DFT results

ordered Mg0.75Zn0.25O [C2/m], -1.5% (100) biaxial strain; HSEsol; calculated lowest direct band-gap energy E_dir: 5.679 eV
LiO [P-6m2], under 4 GPa pressure; DFT-HSE06; calculated lowest direct band-gap energy E_dir: 4.398 eV; vs experiment: LiO (P63/mmc) at ambient pressure: optical gap 3.0 eV (powder, 295 K, UV/Vis diffuse reflectance)
ZnSnF6 [R-3], -3% biaxial strain in the (0001) plane; DD-RSH-CAM; calculated lowest direct band-gap energy E_dir: 10.70 eV
zinc-blende BeS [F-43m], -1.5% (001) biaxial strain; DD-r²SCANH; calculated lowest direct band-gap energy E_dir: 7.441 eV
CdK4As2 [R-3m]; HSE06@PBE; calculated lowest direct band-gap energy E_dir: 1.284 eV
B2PAs [P-4m2]; DFT-r2SCAN; calculated lowest direct band-gap energy E_dir: 1.511 eV
ZrHfN2O [I4mm]; HSE12; calculated lowest direct band-gap energy E_dir: 3.561 eV
RbCuS [Cmcm]; DFT-HSE06; calculated lowest direct band-gap energy E_dir: 2.860 eV
YIn4As5 [I-4m2]; r²SCAN+D3(BJ)-ATM; calculated lowest direct band-gap energy E_dir: 0.596 eV
SbSBr [C2/m], at 4 GPa; HSE06+D3; calculated lowest direct band-gap energy E_dir: 2.146 eV; vs experiment: SbSBr (Pnma) at ambient pressure: band gap 2.2 eV (single crystal, photoconductivity spectrum)
Al3PAsSb [C222], -2% uniaxial strain along [010]; B3PW91; calculated lowest direct band-gap energy E_dir: 2.227 eV
Ge3O4 [P2_1/c], [001] axis strained uniaxially by +0.75%; DFT (LDA); calculated lowest direct band-gap energy E_dir: 2.599 eV